BaCo2Si2 [I4/mmm] by PBEsol → mass density 5.77 g/cm^3, DOS at EF 0.34 per eV per atom
Ta5Os2Al [I4/mmm] by PBE → calculated band gap 0.00 eV
TaMoO4 [P2/c] by r2SCAN → volume per atom 11.7 Å³ per atom
CsSr2TcO6 [R3] by r2SCAN → total magnetic moment per atom 0.00 Bohr magnetons per atom
VTcF6 [P312] by r2SCAN+U → total magnetic moment per atom 0.00 Bohr magnetons per atom
Ag3TaS4 [Pmn2_1] by r2SCAN+rVV10 → mass density 5.74 g/cm^3, formation energy ΔEcp relative to the most competing phases 14 meV per atom, cohesive energy per atom 4.30 eV atom⁻¹
Ca3Al6(BO3)8 [R3] by r2SCAN → ε_elec from r2SCAN 2.30
CsYS2 [P6_3/mmc] by DD-r2SCANH with spin-orbit coupling → calculated band gap 3.84 eV
HgZnGeS4 [I-4] by HSE06 → calculated minimum direct energy gap 2.80 eV, calculated Eg (with SOC) 2.75 eV, mass density 4.69 g/cm^3, formation energy ΔEcp relative to the most competing phases 10 meV per atom
Li3NiGa2 [I4_1/amd] by r2SCAN → enthalpy of formation -0.32 eV atom⁻¹
SrY2Te4 [R-3m] by PBE → enthalpy of formation -1.48 eV atom⁻¹
Ba2YNbO6 [Fm-3m] by r2SCAN → enthalpy of formation -3.40 eV atom⁻¹
AgBiTe2 [Fd-3m] by HSE06 → calculated minimum direct energy gap 1.21 eV [measured: AgBiTe2 (rocksalt (B1), Fm-3m): band gap 0.3 eV]
Ho3Mg3RhGa2 [P-62m] by r2SCAN (remark: 4f levels left out) → calculated band gap 0.00 eV
BiFeO3 [Pcca] by HSE06 → volume per atom 14.4 Å³ per atom [measured: BiFeO3 (R3c): volume 12.48 Å³/atom (diffraction)]
Mn2OsIr3Ga2 [P-4m2] by r2SCAN → maximum local moment m_max 3.57 Bohr magnetons, μ0M 0.00 T, abs(P(EF)) 0.0 %, energy of the lowest non-ferromagnetic order relative to the ferromagnetic state -58 meV per magnetic atom